crystal & symmetry & system & theory & average volume per atom [Å^3/atom] & measured \\
\hline
MgMoN2 & P63/mmc & +1.6% biaxial strain in the (11-20) plane & GGA-PBEsol & 10 & unstrained MgMoN2 (P63/mmc): volume = 9.68 Å³/atom (298 K, diffraction) \\
Cs$_{2}$K$_{2}$BeAs$_{2}$ & R-3m & - & PET-MAD-S 1.6 (machine-learned potential) & 39 & - \\
InGeSb & P3m1 & - & HSE & 26 & - \\
HfGeO$_{4}$ (hafnium germanate) & Cmmm & P = 10 GPa & GGA-PBEsol & 11 & HfGeO4 (I41/a) at ambient pressure: volume = 10.34 Å³/atom (diffraction) \\
CsKTe & P4/nmm & - & r²SCAN & 48 & - \\
BaAgAu$_{2}$Ga & I-4m2 & - & LDA & 22 & - \\
CdPbC$_{4}$N$_{4}$S$_{4}$ & C2 & - & GGA-PBEsol & 20 & - \\
CN & Pnnm & - & MACE-MPA-0 (machine-learned potential) & 6 & - \\
BaSrF$_{2}$ & R-3m & (0001) biaxial strain, ε = +3% & r²SCAN & 30 & - \\
AuGaTe$_{2}$ & P1 & - & rev-vdW-DF2 & 29 & - \\
WMo2AlC2 & P63/mmc & - & SevenNet-0 (machine-learned potential) & 12 & - \\
Pb$_{2}$HgSeTe$_{2}$ & P1 & - & HSE12s & 33 & - \\
TiNbVW & F-43m & P = 1.5 GPa & r²SCAN & 16 & - \\
SiGe & P2$_{1}$ & - & Tersoff (force field) & 20 & - \\
Rb2AuI & Fm-3m & - & rSCAN & 39 & - \\
NbMoB$_{2}$ & Pmc2$_{1}$ & - & HISS & 11 & - \\
In$_{4}$PAsSb$_{2}$ & R3m & P = 0.5 GPa & HSE & 31 & - \\
Cd2HgSeTe2 & Imm2 & - & SevenNet-0+D3(BJ) (machine-learned potential) & 33 & - \\
HfZrTi2Si4 & Pm & - & HISS+SOC & 16 & - \\
RbKAu$_{2}$SeS & Amm2 & - & r²SCAN & 30 & - \\
Mg$_{3}$BN$_{3}$ (magnesium boron nitride) & P4/mmm & (001) biaxial strain, ε = -1.5% & HSE & 10 & unstrained Mg3BN3 (P63/mmc): volume = 12.46 Å³/atom (diffraction) \\
Ag$_{6}$TaNbS$_{8}$ & P-4m2 & - & GGA-PBEsol & 26 & - \\
ZrNb3C3 & R3m & at 3 GPa & HSE & 13 & - \\
AlB$_{4}$As$_{5}$ & R3m & - & GFN1-xTB (tight binding) & 15 & - \\
Ti$_{2}$CuAl & Pmmm & - & r2SCAN+SOC & 15 & - \\
CsTlHfF6 & P312 & - & SCAN & 23 & - \\
TiNbMoGa & P4mm & - & r2SCAN+rVV10 & 16 & - \\
AgMg2AlO4 & I-42m & - & r²SCAN & 12 & - \\
chalcopyrite copper aluminum diselenide & - & (100) biaxial strain, ε = +2% & GGA-PBEsol & 22 & unstrained CuAlSe2 (I-42d): volume = 21.54 Å³/atom (diffraction) \\
SrMgAg2Si2 & P-3m1 & - & TM & 20 & - \\
Fe$_{2}$AsPTe$_{2}$ & P-1 & - & N12 & 16 & - \\
BaAu$_{2}$O$_{4}$ & I4$_{1}$/a & -1.2% axial strain in the [001] direction & WC & 15 & unstrained BaAu2O4 (I41/a): volume = 15.14 Å³/atom (diffraction) \\